DFT results

According to vdW-DF-cx, Ti3AlC2 [P63/mmc] has an average volume per atom of 12.5 Å3/atom.
At the G0W0@r2SCAN level, CaSiN2 [Pbca] (on the r2SCAN structure) shows a calculated lowest direct bandgap of 5.37 eV. Experiment gives CaSiN2 (Pbca) an optical gap of 4.16 eV (orthorhombic, powder, diffuse reflection spectrum).
At the r2SCAN+rVV10 level, NaCl-type samarium(II) sulfide (4f electrons in the valence) shows a total magnetic moment per atom of 2.94 μ_B/atom.
According to DD-RSH-CAM with spin-orbit coupling, KIn(TeO₃)₂ [Pnma] (on the r2SCAN structure) has a calculated lowest direct bandgap of 5.37 eV.
According to evGW0, rock-salt LiBr [Fm-3m] (on the r2SCAN structure) has a calculated lowest direct bandgap of 8.03 eV. When it is measured, the band gap is 7.6 eV.
At the vdW-DF3-opt2 level, rocksalt tantalum(IV) carbide shows an average volume per atom of 11.1 Å3/atom. In the lab, TaC (Fm-3m) shows a volume of 11.04 Å³/atom (diffraction).
According to PET-OMATPES (a learned potential that was trained on r2SCAN), at its own relaxed structure and not DFT's, H-form phosphorus(V) oxide has an average volume per atom of 14.5 Å3/atom. When it is measured, the volume is 14.48 Å³/atom (diffraction).
According to BLYP, Au2HfAl [Fm-3m] has an E_form of -0.50 eV/atom.
At the RPBE level, Ti₂AlC MAX phase shows an average volume per atom of 14.3 Å3/atom.
According to r2SCAN+rVV10, orthorhombic europium manganite has an average volume per atom of 11.1 Å3/atom. Experiment gives it a volume of 11.67 Å³/atom (diffraction).
At the BLYP level, the Gd-In compound GdIn₃ [Pm3̄m] shows an average volume per atom of 27.6 Å3/atom.
According to rev-vdW-DF2, orthorhombic yttrium(III) fluoride has an E_form of -4.29 eV/atom. Experimentally, YF3 (Pnma) has a formation enthalpy of -410.7 kcal/mol (orthorhombic, 298 K).
At the r2SCAN+D3 level, NaCl-type ytterbium(II) selenide shows a lattice parameter a of 5.779 Å. As measured, it has a = 5.93 Å.
According to r2SCANh, the potassium indium selenide KInSe₂ [C2/c] has a calculated band gap of 2.64 eV. In the lab, KInSe2 (C2/c) shows a band gap of 2.71 eV (film, UV/visible spectroscopy).
According to DFT (r2SCAN), 8H hexagonal perovskite LiBa₄Ta₃O₁₂ has an atomization energy per atom of 6.64 eV/atom.
At the BEEF-vdW level, the Ho-Ir compound HoIr₂ [Fd3̄m] shows an average volume per atom of 18.1 Å3/atom. Experimentally, it has a volume of 17.51 Å³/atom (diffraction).
According to PBE+D3, anglesite (lead sulphate) (remark: D3 may have made this false) has a lattice parameter a of 8.572 Å, a b-axis length of 5.466 Å and a c of 7.060 Å. As measured, PbSO4 (Pnma) has a = 8.48 Å (synchrotron powder XRD, on the paper's own axes).
According to B3LYP, zircon-type dysprosium orthovanadate (remark: 4f levels left out) has a calculated band gap of 4.78 eV. As measured, it has a band gap of 3.72 eV (powder, diffuse reflectance).
According to optB86b-vdW, Cu2MnAl Heusler alloy [Fm-3m] has an E_form of -0.12 eV/atom.
According to PBE+D3, monoclinic digallium trisulfide [Cc] (remark: the highest of several in any direction) has an ω_LO(q → 0) of 417 cm-1. In the lab, Ga2S3 (γ, F-43m) shows a zone-centre LO phonon of 10.8 THz (298 K, infrared reflectivity).
At the rVV10 level, rocksalt barium monotelluride [Fm3̄m] shows an average volume per atom of 44.0 Å3/atom. Measurements on BaTe (Fm-3m) find a volume of 42.62 Å³/atom (diffraction).
According to DD-RSH-CAM with spin-orbit coupling, the potassium copper indium selenide K₂CuIn₃Se₆ [C2/c] (on the r2SCAN+rVV10 structure) has a calculated band gap of 2.51 eV.
At the optB86b-vdW level, HgCl [I4/mmm] (remark: without LO-TO splitting) shows a top zone-centre optical mode of 259 cm-1. In experiments on HgCl (I4/mmm), the highest zone-centre phonon is 275 cm⁻¹ (Raman scattering).
According to LAK, lanthanum oxide bromide [P4/nmm] has an E_form of -3.28 eV/atom.
At the LAK level, lorándite TlAsS₂ shows an E_form of -0.40 eV/atom.
According to DFT (PBEsol), hexagonal MnPtGa [P6₃/mmc] has an E_form of -0.39 eV/atom.
According to DFT (r2SCAN), thallium bismuth ditelluride [R3̄m] has an E_form of -0.36 eV/atom.
At the r2SCAN0 level, vysotskite (palladium monosulfide) shows a calculated lowest direct bandgap of 1.89 eV. In the lab, it shows a band gap of 1.6 eV (approximate, n-type).
According to HSE06+D3, L21 Cu₂NiSn has a total magnetic moment per atom of 0.06 μ_B/atom.
At the HSE06+D3 level, SiS2-type beryllium dichloride shows a calculated lowest direct bandgap of 8.11 eV.
At the DFT (PBE) level, delafossite CoPdO2 [R-3m] shows a c33 of 504 GPa, a c44 of 58.4 GPa and a c66 of 94.3 GPa.
At the BLYP level, pyrochlore Y2Ti2O7 [Fd-3m] shows a c33 of 322 GPa, a c44 of 87.5 GPa and a c66 of 87.5 GPa. Measurements on it find a C44 of 97.2 GPa (at room temperature, by resonant ultrasound spectroscopy, on a single crystal).